Calculations on Mn3In2Cl8 (space group C2/m) with HSE06 yield a computed least direct gap of 3.50 eV.
With HSE06, we obtain for NiTa₂O₆ (space group P4₂/mnm) a computed least direct gap of 4.52 eV, a density of 8.43 g/cm³ and an energy above competing phases of -35 meV/atom.
With r²SCAN, we obtain for InMo2O4 (space group P-1) a computed least direct gap of 0.54 eV.
Calculations on Ag₂AuIn₃O₆ (space group C2/m) with HSE06 yield a computed least direct gap of 2.33 eV and a computed band gap with spin-orbit coupling of 1.27 eV.
Calculations on GaAlS₂ (space group R3m) with HSE06 yield a computed least direct gap of 3.30 eV and a computed band gap with spin-orbit coupling of 2.23 eV.
With HSEsol, we obtain for Li₃Ca₂PN₄ (space group C2/m) a computed least direct gap of 3.20 eV, a density of 2.92 g/cm³ and an energy above competing phases of 32 meV/atom.
Calculations on In₇As₅Te₃ (space group Cm) with HSE06 yield a computed least direct gap of 0.80 eV and a computed band gap with spin-orbit coupling of 0.65 eV.
With HSE06, we obtain for SrCu2O4 (space group P4/mnc) a computed least direct gap of 3.49 eV, a density of 4.68 g/cm³ and an energy above competing phases of 83 meV/atom.
With HSEsol, we obtain for ZnGeO₃ (space group C2/c) a computed least direct gap of 4.09 eV, a density of 5.65 g/cm³ and an energy above competing phases of 55 meV/atom.
Calculations on KZn(NH₂)₂F (space group C2/c) with HSE06 yield a computed least direct gap of 4.54 eV and a density of 2.03 g/cm³.
With HSE06, we obtain for Zn₄PS₂Br (space group Pc) a computed least direct gap of 3.06 eV and a computed band gap with spin-orbit coupling of 3.04 eV.
With HSE06, we obtain for Ba₁₂MoSn₄P₁₀Cl (space group P1) a computed least direct gap of 0.93 eV.
With HSE06, we obtain for GaAlO3 (space group C2/c) a computed least direct gap of 5.11 eV, a density of 4.91 g/cm³ and an energy above competing phases of -2 meV/atom. Experimentally, GaAlO3 (alloy, R-3c) has a band gap of 6.45 eV (film, XPS energy-loss onset).
Calculations on CdZn2BeTe4 (space group I-42m) with r2SCAN+rVV10 yield a computed least direct gap of 2.06 eV.
Calculations on TlBa₂TaO₆ (space group Fm3̄m) with HSE06 yield a computed least direct gap of 4.17 eV and a computed band gap with spin-orbit coupling of 3.85 eV.
With HSE06, we obtain for HfGeO₄ (space group I4₁/amd) a computed least direct gap of 6.26 eV.
With HSE06, we obtain for Ba₃H₂Si₂O₆ (space group R3̄m) a computed least direct gap of 5.92 eV.
With HSE06, we obtain for Gd₃YO₆ (space group R3̄) a computed least direct gap of 5.52 eV and a computed band gap with spin-orbit coupling of 5.51 eV.
Calculations on CdTe (space group P42/mnm) with r2SCAN+rVV10 yield a computed least direct gap of 1.31 eV. As measured, CdTe (β, F-43m) has a band gap of 1.44 eV (300 K).
With HSE06, we obtain for La₃TaSeS₆ (space group P6₃) a computed least direct gap of 2.38 eV.
With HSE06, we obtain for CaBeF4 (space group I41/amd) a computed least direct gap of 10.37 eV.
Calculations on K2FeGeSi2O9 (space group P-1) with r2SCAN+U yield a computed least direct gap of 0.82 eV.
With HSE06, we obtain for AgHF₂ (space group P6̄m2) a computed least direct gap of 3.96 eV and a computed band gap with spin-orbit coupling of 3.38 eV.
With r²SCAN, we obtain for monoclinic LaTaO₄ a computed least direct gap of 4.36 eV.